DFT results

PBEsol run on GaP [Fm-3m, No. 225], on the lattice of InP finished: density of states within about 0.2 eV of the Fermi energy = 0.670 states/eV per atom, average electron speed at the Fermi level = 7.469 10⁵ m/s
r2SCAN run on Cl2HgSb2Se2 [C2/m, No. 12], +1.6% biaxial strain in the (001) plane finished: mean atomic volume = 30.0 Å3/atom
HSE06 run on Al2SrTe4 [I422, No. 97], on the lattice of CaAl2Te4 finished: calculated minimum direct band gap = 2.304 eV
PET-MAD-S 1.6 (machine-learned potential) run on CaPtF [R-3m] finished: mean atomic volume = 19.0 Å3/atom
MVS run on Ta3V [Cmcm] finished: calculated band gap = 0.00 eV
HSE06 run on La6OSTe4 [C2/m, No. 12] finished: density of states within about 0.4 eV of the Fermi energy = 0.447 states/eV per atom, alloy formation enthalpy from the P-3m1 parent compounds La3Te2S and La3Te2O = 13.96 meV/atom
r²SCAN+rVV10 run on Zr2CrN [R-3m] finished: formation energy = -0.77 eV atom⁻¹
PBEsol run on Cs4TlI4Cl [I4] (remark: doubtful) finished: orientationally averaged effective hole mass (harmonic average) = 4.716 m₀
r2SCAN run on CuMoRh2 [I4/mmm, No. 139] finished: density of states within about 0.4 eV of the Fermi energy = 0.568 states/eV per atom, maximum phonon frequency at Γ (simulation cell) = 251.0 cm⁻¹
r²SCAN+rVV10 run on Hf3NbC2Si2 [P3m1] finished: density of states within about 0.2 eV of the Fermi energy = 0.438 states/eV per atom
HSE06 run on rhombohedral GaLaO3 [R-3c, No. 167], at 15 GPa finished: calculated minimum direct band gap = 6.334 eV [experimental value: GaLaO3 (Pnma) at ambient pressure: band gap = 4.4 eV]
HSE06 run on L12 TaIr3 [Pm-3m], at 6 GPa finished: calculated band gap = 0.00 eV
LDA run on Br2GaI [P-1, No. 2] finished: average electron effective mass = 0.75 m₀
r2SCAN run on AgPt2Y [I4/mmm, No. 139] finished: density ρ = 13.45 g/cm^3, average nearest-neighbor distance ⟨d_NN⟩ = 2.922 angstrom, length of lattice vector a = 4.251 angstrom, lattice parameter c = 8.020 angstrom, average of the 12 shortest interatomic distances from the Ag site = 2.950 angstrom
PBEsol run on Cd2HgS3 [P6_3mc, No. 186] finished: mean atomic volume = 24.9 Å3/atom
PBEsol run on ZrTiNi6 [Cmmm] finished: formation energy = -0.42 eV atom⁻¹
HSE06 run on Ag3BiTe4 [I-42m, No. 121] finished: lowest ω_opt(Γ) (< 0 if imaginary) = 25.73 cm⁻¹
vdW-DF2 run on ZrSn2 [I4/mcm] finished: mean atomic volume = 29.4 Å3/atom
mBEEF run on Cl6In2LaRb [R3, No. 146] (remark: doubtful: it includes the strain energy of another functional's geometry) finished: formation energy = -1.91 eV atom⁻¹
HSE06 run on Cs2IrClBr5 [I4mm] (remark: doubtful) finished: calculated band gap = 1.01 eV
HSE06 run on HgGa4Sb4Te [R3m], +2% uniaxial strain along [11-20], other dimensions held finished: calculated minimum direct band gap = 0.328 eV, total energy per atom referenced to zero strain = 3.553 meV/atom, σ_uniaxial (tensile > 0) = 1.860 GPa
PBEsol run on Fe2OsP8Ru [C2/m, No. 12], -1% uniaxial strain along [001] finished: total energy per atom referenced to zero strain = 2.010 meV/atom, σ_uniaxial (tensile > 0) = -4.804 GPa
ωB97X run on AuCs2I [Fm-3m, No. 225] finished: calculated band gap = 7.38 eV
LDA run on Al3BaCu [I4mm, No. 107] finished: density of states within about 0.2 eV of the Fermi energy = 0.453 states/eV per atom
PBEsol run on AlHfNbO6 [P-31c, No. 163] finished: formation energy = -2.91 eV atom⁻¹
HSE06 run on InIrLiNb [F-43m, No. 216] finished: calculated minimum direct band gap = 1.622 eV
HSE06 run on LaCu2Si3 [P6/mmm] finished: lowest ω_opt(Γ) (< 0 if imaginary) = 103.3 cm⁻¹
PBEsol run on HfSbY [P4/nmm, No. 129] finished: calculated band gap = 0.00 eV
CHGNet 0.3.0 (machine-learned potential) run on BiCuPb [F-43m, No. 216], at 3 GPa (remark: without LO-TO splitting) finished: highest-frequency Γ mode without LO–TO splitting = 108 cm⁻¹
PBEsol run on AgPdSc2 [P4/mmm, No. 123] finished: Debye temperature from elastic constants = 274.6 K
PET-OMat-S (machine-learned potential) run on cubic BaFeO3 finished: mean atomic volume = 13.1 Å3/atom [experimental value: BaFeO3 (R3m): volume = 13.08 Å³/atom (293 K, diffraction)]
r2SCAN run on Cl2Fr2K2O [I4/mmm, No. 139] finished: average electron effective mass = 0.37 m₀